DFT results

RuCuPtAl (F4̄3m) was studied in WC, where its calculated energy band gap equals 0.00 eV.
C₆H₈Cl₂N₂Pd (P2/c) was studied in HSE06, where its calculated energy band gap equals 3.01 eV.
TiTa₂VS₈ (P2/m) was studied in r2SCAN+rVV10, where its calculated energy band gap equals 0.00 eV.
β-SnSe was studied in HSE06, where its calculated energy band gap equals 0.49 eV. Experimentally, SnSe (orthorhombic, Pnma) has a band gap of 0.9 eV.
Within r2SCAN+D3(BJ), W₄S₄Te₃Se (Cm) (uniaxial [010] strain of -2.4%) is found to have a calculated energy band gap of 0.00 eV.
Within evGW0@r2SCAN, MgSn₂Cl₆ (C2/m) is found to have a calculated energy band gap of 4.85 eV.
Within HSE06, Nb₃MoCu₂Al₆ (P3m1) is found to have a calculated energy band gap of 0.00 eV.
C12H24MnN6O2S4 (P21/c) (at 4 GPa) was studied in HSE06+D3(BJ), where its calculated energy band gap equals 3.95 eV.
Within HSE06, In₆GaP₇ (R3) is found to have a calculated energy band gap of 1.55 eV.
V (Im-3m) (+2.25% uniaxial strain along [111], other dimensions held) was studied in HSE06, where its calculated energy band gap equals 0.00 eV. Experimentally, unstrained V (Im-3m) has a band gap of 0 eV (a metal, no gap).
Within r2SCAN+rVV10, WMoTe₄ (Cmm2) is found to have a calculated energy band gap of 1.03 eV.
Within r2SCAN, CuAg₅Sn₂ (Pm) (uniaxial [001] strain of -0.5%) is found to have a calculated energy band gap of 0.00 eV.
Within HSE06, Co₂PtNi (Pmmm) is found to have a calculated energy band gap of 0.00 eV.
scheelite LuVO₄ (+1.6% equibiaxial strain in (001)) was studied in PBEsol, where its calculated energy band gap equals 2.48 eV. Experiment gives unstrained LuVO4 (I41/amd) a band gap of 3.8 eV (single crystal).
YAgSe₂ (C2/m) (-3% equibiaxial strain in (100)) was studied in SCAN+rVV10, where its calculated energy band gap equals 1.80 eV.
Within HSE06, Li₂MoTe₄ (I4̄2m) (pressurized to 2 GPa) is found to have a calculated energy band gap of 0.38 eV.
SnZrGe₂O₈ (P4̄2m) was studied in HSE06, where its calculated energy band gap equals 2.90 eV.
Within HSE12, NaAlSe₂ (I4̄2d) (using the AgAlSe₂ cell parameters) is found to have a calculated energy band gap of 4.56 eV.
Within evGW@r2SCAN, beta-SnS (-1% equibiaxial strain in (010)) is found to have a calculated energy band gap of 0.58 eV. In experiments on unstrained SnS (orthorhombic (GeS-type, Pnma)), the band gap is 1.09 eV (single crystal, 300 K, optical absorption).
Ta₂W₉Mo (P3̄m1) (+0.8% equibiaxial strain in (112̄0)) was studied in PBEsol+DMFT, where its calculated energy band gap equals 0.00 eV.
Cs2PdS2 (Cmc21) (-1.2% biaxial strain in the (100) plane) was studied in evGW0@r2SCAN, where its calculated energy band gap equals 2.71 eV.
LuCu₂Si (Cmcm) was studied in r2SCAN, where its calculated energy band gap equals 0.00 eV.
Within HSE06, IrCuS4 (Cmmm) (remark: doubtful: it relaxed to a cell whose proportions differ from the given one's by over 8%) is found to have a calculated energy band gap of 0.00 eV.
Ca₃Sc₂O₆ (I4/mmm) (using the Sr₃Sc₂O₆ cell parameters) was studied in HSE06, where its calculated energy band gap equals 3.77 eV.
Within mBEEF, Ag₃InGa₂Se₆ (C2/m) is found to have a calculated energy band gap of 0.00 eV.
HfZrI₄Cl₂ (C2) was studied in HSE06+D3(BJ) (remark: doubtful), where its calculated energy band gap equals 0.56 eV.
FeCuGe (Cmcm) (using the FeCuSi cell parameters) was studied in HSEsol, where its calculated energy band gap equals 0.00 eV.
Within HSE03, SOCl₂ (P2₁/c) (pressurized to 4 GPa) is found to have a calculated energy band gap of 4.60 eV.
FeNi₇B₄ (Cmm2) (+3% shear deformation between [001] and [010]) was studied in PBEsol+DMFT, where its calculated energy band gap equals 0.00 eV.
Within M05, RaP2O6 (P-31m) is found to have a calculated energy band gap of 6.84 eV.
Within HSE06, NiB₄ (R3̄m) (-1.6% equibiaxial strain in (0001)) is found to have a calculated energy band gap of 0.00 eV.
CrN (I4/mmm) was studied in r2SCAN+rVV10, where its calculated energy band gap equals 0.00 eV.